Calculated properties

[DFT (PBEsol)] Ge2N2O [Cmc2_1] (remark: without LO-TO splitting): maximum zone-center phonon frequency (no LO-TO splitting) = 881 cm-1
[optPBE-vdW] AlAs [P42/mnm], -2.4% uniaxial strain along [110]: volume per atom = 24.6 A^3/atom [expt.: unstrained AlAs (F-43m): volume = 22.67 Å³/atom (diffraction)]
[DFT (PBEsol)] Ta2MoAlN2 [P4/nmm]: calculated energy gap = 0.00 eV
[hybrid DFT (HSE06)] Cr2AlC [C2/m]: average DOS within approximately ±0.4 eV of the Fermi level = 0.239 states/eV per atom, spin polarisation in the vicinity of the Fermi level = 12.36 %, maximum local spin moment = 2.760 Bohr magnetons
[DFT (PBEsol)] Mg2Sn2Sr [I4/mmm]: average DOS within approximately ±0.2 eV of the Fermi level = 0.390 states/eV per atom, G_VRH = 15.67 GPa, VRH-averaged elastic modulus E = 41.74 GPa, elastic stiffness coefficient c11 = 69.94 GPa, elastic stiffness coefficient c12 = 20.38 GPa, elastic stiffness coefficient c13 = 30.03 GPa
[DFT (r2SCAN)] CoPt3Si8 [Cmmm]: heat of formation = -0.44 eV per atom
[DFT (PBEsol)] CsKS [P4/nmm]: heat of formation = -1.08 eV per atom
[hybrid DFT (HSE06)] Ba4PoTe3 [Pm-3m]: volume per atom = 44.3 A^3/atom
[DFT (r2SCAN)] Mg2S2SeTe2Zn3 [Cm]: CBM effective mass = 0.19 mₑ
[DFT (PBEsol)] cesium hexafluoroaurate (CsAuF6) [R-3m], +0.5% biaxial strain in the (0001) plane: calculated energy gap = 2.41 eV
[DFT (PBEsol)] GdH6Rh [R-3m]: calculated energy gap = 0.45 eV
[DFT (r2SCAN)] ruthenium monosilicide (RuSi) [C2/m]: volume per atom = 14.6 A^3/atom
[DFT (r2SCAN)] AuBr2Cl2K2 [Cmmm] (remark: without LO-TO splitting): maximum zone-center phonon frequency (no LO-TO splitting) = 261 cm-1
[PET-OMAD-S (machine-learned potential)] AgAuI2 [P6_3/mmc]: elastic stiffness coefficient c44 = 1.20 GPa, Hill-averaged Poisson ratio = 0.421
[DFT (PBEsol)] W8NbMo [P-1], -3% biaxial strain in the (001) plane (remark: without LO-TO splitting): maximum zone-center phonon frequency (no LO-TO splitting) = 285 cm-1
[vdW-DF] Cl6LiNa2Rh [R3]: bulk elastic modulus = 17 GPa
[DFT (PBEsol)] TiNbTaC3 [Imm2]: resistivity ρ at 300 K = 15.8 micro-ohm cm
[DFT (PBEsol)] CaNbO3 [R3c]: calculated energy gap = 0.00 eV
[LDA (VWN)] Au2CuPd6Zn3 [Cmmm]: average DOS within approximately ±0.4 eV of the Fermi level = 0.295 states/eV per atom
[hybrid DFT (HSE06)] CNTi2W2 [I-4m2] (remark: doubtful: it includes the strain energy of another functional's geometry): heat of formation = -0.58 eV per atom
[OFR2] Y2Se2Te [Immm] (remark: doubtful: it includes the strain energy of another functional's geometry): heat of formation = -1.87 eV per atom
[ωB97X] ordered Si0.5Ge0.25Sn0.25 [Fmm2], at 2 GPa: calculated lowest direct band-gap energy E_dir = 4.955 eV
[DFT (LDA)] ordered Mg0.6Zn0.4O [R-3m]: calculated energy gap = 3.16 eV
[r2SCAN0] B2NP [Pmn2_1]: calculated energy gap = 2.09 eV
[DFT (PBEsol)] Al2CNOSc [R-3m], -1.5% uniaxial strain along [11-20]: volume per atom = 11.0 A^3/atom
[r2SCAN+D3(BJ)] NbV3S10 [Pm]: maximum zone-centre phonon frequency ω_max of the modelled cell = 571.0 cm-1, mixing energy relative to V2S5 and Nb2S5 in the P21/m structure = 11.33 meV/atom
[hybrid DFT (HSE06)] Zr2Ag3 [P4/nmm]: calculated energy gap = 0.00 eV
[DFT (r2SCAN)] BeCdGeOS3 [P1], -1% biaxial strain in the (010) plane: static dielectric constant = 9.4
[DFT (PBEsol)] BaCaOS [P6_3mc] (remark: without LO-TO splitting): maximum zone-center phonon frequency (no LO-TO splitting) = 540 cm-1
[hybrid DFT (HSE06)] AlBCu2Se4 [I-4], -1.5% uniaxial strain along [001]: volume per atom = 19.3 A^3/atom
[DFT (PBEsol)] MoNb2Ru9 [P-3m1] (remark: without LO-TO splitting): maximum zone-center phonon frequency (no LO-TO splitting) = 227 cm-1
[DFT (PBEsol)] La4NiPt3Si4 [C2] (remark: without LO-TO splitting): maximum zone-center phonon frequency (no LO-TO splitting) = 341 cm-1